Compound	Symmetry	Case	Functional	Remark	Result	lab value
beta-NiH	-	-	AM05	without LO-TO splitting	highest-frequency Γ mode without LO–TO splitting 658 cm^-1	-
B20 MnSi	P213, #198	(001)-plane biaxial strain: +0.5%	DFT (PBE)	-	net magnetization 0.5 μB/atom	MnSi (P213): net moment 0.2 μB/atom (at 5 K, from the saturated magnetisation, on a single crystal)
Ge5 Si3	P-43m, #215	(001)-plane biaxial strain: -1%	DFT (LDA)	-	E_strain 2.089 meV atom⁻¹; mean in-plane stress (negative in compression) -1.633 GPa	-
Fe3 Ga1 O6	R3, #146	-	SevenNet-0 (machine-learned potential)	without LO-TO splitting	highest-frequency Γ mode without LO–TO splitting 586 cm^-1	-
C3 Ge3 Pb4 Zr2	P3m1, #156	-	DFT (PBE)	-	formation enthalpy 0.6 eV atom⁻¹	-
C1 Ge2 Si2 Zr1	P3m1, #156	-	DFT (PBEsol)	-	mean atomic volume 16 Å³ per atom	-
Be3 Hg1 S2 Te2	P3m1, #156	-	DFT (PBEsol)	-	mean atomic volume 21 Å³ per atom	-
Ge1 O4 Si1	P63, #173	at 9 gigapascals	PET-OMat-S (machine-learned potential)	-	mean atomic volume 15 Å³ per atom	-
S4 Sn1 Ti1	P3m1, #156	-	PBE+D3(BJ)	-	formation enthalpy -0.9 eV atom⁻¹	-
HfTi3O8	Cm	-1% biaxial strain in the (100) plane	PW91	doubtful	reciprocal of the direction-averaged inverse hole effective mass 3.528 m_0	-
BaSrHf2O6	Pmm2	+3% biaxial strain in the (100) plane, other dimensions held	DFT (PBE)	doubtful	reciprocal of the direction-averaged inverse hole effective mass 1.690 m_0	-
C1 N3 V4	Pm-3m, #221	-	GFN1-xTB (tight binding)	-	bulk modulus B0 183 GPa	-